First-principles data

| Formula | Space group | Case | Functional | Remark | VBM depth below vacuum [eV] | experiment |
|---|---|---|---|---|---|---|
| potassium aluminum tetrafluoride(1 0 0) surface | I-4m2 | d_slab = 14.6 Å | PW91 | - | 8.85 | - |
| In3GaN4 | Cm | (010) surface, 5.2 Å film | PBEsol+D3(BJ) | - | 5.15 | - |
| Bi2Sb4Se3Te6 | C2/m | 2D form, thickness 1 layer | r2SCAN | - | 5.23 | - |
| rhombohedral Sb2Se3 | R-3m | sheet, 2 layers | rev-vdW-DF2 | - | 5.37 | Sb2Se3 (orthorhombic, Pbnm setting, Pnma): ionisation energy = 5.13 eV ((100) face, XPS valence band edge and secondary electron cut-off) |
| ordered Cd0.5Zn0.5Cl2 | C2/m | 2D form, thickness 1 layer | LDA | - | 8.05 | - |
| BiSbTe3 | C2/m | 2D form, 2-layer | LDA | - | 5.06 | - |
| ordered Mg0.5Zn0.5O(0 1 0) surface | Pmc21 | d_slab = 11.4 Å | PBE | - | 6.32 | - |
| PbCdTe2(11-20) surface | R-3m | d_slab = 9.0 Å | r²SCAN+rVV10 | - | 5.00 | - |
| ordered SnS0.5Se0.5 | P21/m | 2D form, 2-layer | HSE06@PBE | - | 4.53 | - |
| B2AsSb(11-20) surface | P3m1 | d_slab = 7.1 Å | PBE | - | 4.97 | - |
| Sb3GaSe4Te2 | Cm | 2D form, 2-layer | r²SCAN+D3(BJ) | doubtful | 4.81 | - |
| ordered Cd0.5Zn0.5PS3 | C2 | 2D form, 2-layer | LDA | - | 6.30 | - |
| lithium gallium telluride(11-20) surface | R3m | d_slab = 19.8 Å | PBE | - | 5.05 | - |
| 2H epsilon-gallium(II) selenide | - | 2D form, thickness 1 layer | r²SCAN+D3(BJ) | - | 6.12 | GaSe (P-6m2): ionisation energy = 5.4 eV (ultraviolet photoemission in ultrahigh vacuum) |
| alpha-sodium azide(1 0 0) surface | - | d_slab = 17.7 Å | r²SCAN+D3(BJ) | - | 5.74 | - |
| ordered MoTe0.5S1.5 | - | 2D form | LDA | - | 5.65 | - |
| H4FeMnO4 | P2/m | sheet, 2 layers | PW91 | not the ground state | 1.25 | - |
| ordered In0.5Ga0.5Se0.5Te0.5 | - | neutral tellurium monovacancy in a sheet, simulation box of 36 atoms | HSE06@PBE | doubtful | 5.52 | - |
| ordered Bi2S1.5Te1.5 | Cm | 2D form, thickness 1 layer | optB86b-vdW | doubtful | 5.50 | - |
| ordered In0.25Al0.75N(11-20) surface | P3m1 | d_slab = 4.8 Å | LDA | - | 5.49 | - |
| SbBr3 | R-3 | sheet, 2 layers | r²SCAN+D3(BJ) | - | 6.99 | - |
| GaAlNAs(11-20) surface | R3m | d_slab = 5.4 Å | PBEsol | - | 5.07 | - |
| LiNbO3-type magnesium metasilicate(11-20) surface | - | d_slab = 7.3 Å | PBEsol+D3(BJ) | - | 6.56 | - |
| ordered Zr0.5Ti0.5O2(1 0 0) surface | C2/m | d_slab = 12.1 Å | LDA | - | 7.70 | - |